DFT results

TaW3S6Te2 (P-6m2) by PBE+D3(BJ) => density of states within about 0.4 eV of the Fermi level 0.212 states/eV per atom
AgScF4 (R-3m) by PBE => lattice constant a 3.788 Å, lattice constant c 19.84 Å, density 4.623 g/cm³, mean distance to the nearest neighbour 2.174 Å
Ru4RhCoAl6 (P4mm), +1.5% biaxial strain in the (001) plane by PET-OMat-S (machine-learned potential) => volume 13.5 Å³ per atom
Al4Ti8CN3 (P-3m1), under biaxial strain of +1.5% in the (10-10) plane, other dimensions fixed by PBE => density of states within about 0.4 eV of the Fermi level 0.468 states/eV per atom, energy relative to the unstrained cell 6.666 meV/atom, mean in-plane stress, positive in tension 5.209 GPa
CuAlSe2 (copper aluminum diselenide) (R-3m) by PBE => volume 23.0 Å³ per atom [measured: CuAlSe2 (I-42d): volume = 21.54 Å³/atom (diffraction)]
SnZrS2Se2 (Cm), -1.2% (100) biaxial strain by r²SCAN+D3(BJ) => longest distance from Se to its first shell of neighbours 2.751 Å, strain normal to the (100) plane 0.845 %
MnSc2S4Cl2 (I4/mmm), +0.75% [110]/[001] shear strain by r²SCAN+rVV10 => net moment 0.33 μB per atom
Fe8Co7Ni (P4/mmm), at 9 GPa by MACE-MPA-0 (machine-learned potential) => volume 11.2 Å³ per atom
CdPbTe2 (R-3m), -1.2% uniaxial deformation along [0001] by PBE => density of states within about 0.2 eV of the Fermi level 0.083 states/eV per atom
SnS2 (tin disulfide), two-dimensional (2D) nanosheet, isotropic in-plane strain of +3% by PBEsol => ionization potential 6.97 eV
AlY3N4 (R-3m) by LDA => energy of formation -1.83 eV per atom
Sn2Si3Ge5 (R3m), under biaxial strain of -2.25% in the (11-20) plane, other dimensions fixed by GFN1-xTB (tight binding) => energy relative to the unstrained cell 13.28 meV/atom, mean in-plane stress, positive in tension -3.944 GPa
Ti2CaSrO6 (Cmcm), -2.25% (010) biaxial strain by PET-MAD-S 1.6 (machine-learned potential) => volume 11.2 Å³ per atom
NaLaTi2O6 (sodium lanthanum titanate) (P4/mmm) by PBE => lowest optical phonon at the zone centre (negative if imaginary) -68.30 cm⁻¹, mean electronic relative permittivity 6.316
zinc-blende AlAs (F-43m) by LDA => static permittivity 11.4 [measured: static permittivity = 10.06 (zincblende)]
Hf2SrBaO6 (P4/mmm), +2.4% [110]/[001] shear strain by HSE06@PBE => calculated smallest direct gap 5.561 eV
Ca2PI (R-3m) by PBE+D3 => hole mass (harmonic mean over directions) 0.680 m_e
Zr3CN2 (Immm), -2% uniaxial deformation along [001] by PBEsol => calculated band gap 0.00 eV
NbTa5N6 (P-6), -1.2% uniaxial deformation along [11-20] by PBEsol => mean transverse strain 0.324 %
Nb2VTaS8, two-dimensional (2D) nanosheet, isotropic in-plane strain of -1.2% by WC => net moment 0.09 μB per atom
ZnAl (R-3m) by PBE => density of states within about 0.2 eV of the Fermi level 0.313 states/eV per atom, mean Fermi velocity 14.45 10⁵ m/s
NbSb2 (niobium diantimonide) (C2/m), -3.6% (010) biaxial strain by PET-OMAD-S (machine-learned potential) => volume 21.4 Å³ per atom [measured: unstrained NbSb2 (C2/m): volume = 22.35 Å³/atom (diffraction)]
Pt4NaSb2 (R-3m) by PBE => calculated band gap 0.00 eV
TaHfSi2O8 (C2/m), under biaxial strain of -2.25% in the (100) plane, other dimensions fixed by r²SCAN+D3(BJ) => mean distance to the nearest neighbour 1.754 Å, shortest distance from Ta to its first shell of neighbours 1.952 Å, longest distance from Ta to its first shell of neighbours 2.026 Å
beta-tin nitride (P6_3/m) by MACE-MPA-0 (machine-learned potential) => bulk modulus 128 GPa [measured: Sn3N4 (γ, spinel, Fd-3m): bulk modulus = 149 GPa (equation of state)]
Ga2AlAs3 (P3m1) by LDA => transverse speed of sound in a polycrystal 3.036 km/s, elastic Debye temperature 356.7 K
Pt3PdSi4 (Pm) by PET-OMat-S (machine-learned potential) => lowest optical phonon at the zone centre (negative if imaginary) 11.68 cm⁻¹
W2MoSe9 (Cmmm) by PET-OMAD-S (machine-learned potential) => volume 31.4 Å³ per atom
AlB2-type vanadium diboride by PBEsol => density of states within about 0.2 eV of the Fermi level 0.394 states/eV per atom, mean Fermi velocity 5.038 10⁵ m/s
HgCd5S5Se (P3m1) by LAK => hole mass (harmonic mean over directions) 0.429 m_e
TiSnC2 (R-3m), -1.2% (0001) biaxial strain by PET-OMat-S (machine-learned potential) => volume 11.8 Å³ per atom
CaLi5 (P6/mmm) by PBEsol => density of states within about 0.2 eV of the Fermi level 0.600 states/eV per atom